Calculated properties

Within HISS, the orthorhombic MnBiO3(100) surface (8.4 Å thick film) is found to have a calculated VBM–CBM gap of 2.06 eV. As measured, bulk MnBiO3 (monoclinic distorted perovskite, C2/c) has a band gap of 0.9 eV (powder, soft X-ray emission and absorption).

Within PBEsol, a Si substitutional on C (next to 1 Hf and 5 Ti) in Ti3Hf2C4 in C2/m (1 in every 12 substituted) is found to have a DOS within ~0.4 eV of EF of 0.309 states/eV per atom.

the ZnCuAs(0001) surface in P-3m1 (7.2 Å thick film) was studied in PBEsol, where its E_surf equals 0.46 J m⁻².

Within PBEsol+D3(BJ), the Zn2Hg2CdS5(11-20) surface in R3m (6.0 Å thick film) (remark: doubtful: it includes the strain energy of another functional's geometry) is found to have an E_surf of 0.65 J m⁻².

Within HSE06, a Lu substitutional on Sb (site 1 of 2) in GeSb2Te4 in R3m (1 in every 8 substituted) is found to have a calculated widest DOS gap near the Fermi level EF of 0.498 eV and a calculated E_gap (HOMO-LUMO) of 0.498 eV.

Hg3Cd3S2Se4 in P1 was studied in BLYP (remark: doubtful: the gap is so narrow that the bands may be crossed or inverted), where its calculated VBM–CBM gap equals 0.04 eV.

Within PBEsol, the (10-10) surface of Ca2CuAl3 in P63/mmc (9.7 Å film) is found to have a calculated VBM–CBM gap of 0.00 eV.

WPbO4 in P213 was studied in PBEsol, where its calculated widest DOS gap near the Fermi level EF equals 4.380 eV and its calculated E_gap (HOMO-LUMO) equals 4.380 eV. In experiments on WPbO4 (I41/a), the optical gap is 4.3 eV (exciton peak from polarized reflectivity).

Within BEEF-vdW, Ti5O in C2/c is found to have a DOS within ~0.4 eV of EF of 0.902 states/eV per atom.

Within r2SCAN, the (100) surface of NaAgF2 in C2/m (13.6 Å film) is found to have a calculated VBM–CBM gap of 2.36 eV.

Sc4Y2O9 in Cm was studied in HSE12s, where its calculated widest DOS gap near the Fermi level EF equals 5.653 eV and its calculated E_gap (HOMO-LUMO) equals 5.653 eV.

Ru2BaAsP in I4mm was studied in HSE12s, where its DOS within ~0.4 eV of EF equals 0.253 states/eV per atom.